Simulation summary

We ran r2SCAN meta-GGA on Ba3GaS4Cl in Pnma and found that its average volume per atom is 28.0 A^3/atom. In experiments on it, the volume is 27.44 Å³/atom (153 K, diffraction). When Li5MgZnAs3 in P6_3mc is calculated with r2SCAN meta-GGA, the average volume per atom is 17.4 A^3/atom. When HfPd5Al2 in I4/mmm is calculated with r2SCAN meta-GGA, the average volume per atom is 14.9 A^3/atom. When LaSiO2N in P4/mmm is calculated with HSE06 hybrid DFT, the average volume per atom is 10.2 A^3/atom. In the lab, LaSiO2N (P63/mcm) shows a volume of 14.73 Å³/atom (diffraction).